| formula | space group | case | functional | remark | result | expt. |
|---|---|---|---|---|---|---|
| HfCdN2 | I4_1/amd | fixed MgHfN2 cell | DFT-r2SCAN | - | lowest zone-centre optic mode frequency (negative when imaginary) 98.68 1/cm | - |
| V3TaS4Se4 | P3m1 | - | HSE06+D3(BJ) | doubtful | E_f -1.0 eV/atom | - |
| HgAg2GeTe4 | I-4 | biaxial ε∥ = -1.5%, (001) plane | SG4 | - | lowest zone-centre optic mode frequency (negative when imaginary) 19.16 1/cm | - |
| CoLa | Cmcm | - | DFT-HSE06 | - | density of states within about 0.4 eV of the Fermi energy 0.592 states/eV per atom; spin polarization ratio near the Fermi energy 1.15 %; largest atomic spin magnetic moment 1.750 Bohr magnetons | - |
| Al2GaBP4 | Amm2 | - | WC | - | E_f -0.3 eV/atom | - |
| Ag3K3Sb2 | R-3m | - | DFT-PBEsol | without LO-TO splitting | maximum zone-center phonon frequency (no LO-TO splitting) 206 1/cm | - |
| GaIn3Te10 | Cm | - | rVV10 | - | V/N 35 Å^3/atom | - |
| ZnCu2SiS2Se2 | Fmm2 | - | r²SCAN+D3(BJ)-ATM | - | theoretical bandgap energy 1.3 eV | - |
| CaS | P63/mmc | -1% uniaxial strain along [11-20] | DFT-HSE06 | - | theoretical bandgap energy 3.6 eV | unstrained CaS (Fm-3m): band gap 4.43 eV |
| AsSeCl | C2/m | under 2 GPa pressure | r²SCAN+D3(BJ) | - | theoretical smallest direct gap 1.320 eV | - |
| W2YSi2C | P4/mmm | - | DFT-r2SCAN | - | basal-plane resistivity due to electron-phonon scattering at 300 K 41.01 micro-ohm cm; phonon resistivity ρph parallel to c at T = 300 K 47.63 micro-ohm cm; e-ph coupling constant 0.718; mean free path of electrons at 300 K 3.868 nm | - |
| GaRu5 | Cmmm | - | DFT-HSE06 | - | density of states within about 0.2 eV of the Fermi energy 0.882 states/eV per atom | - |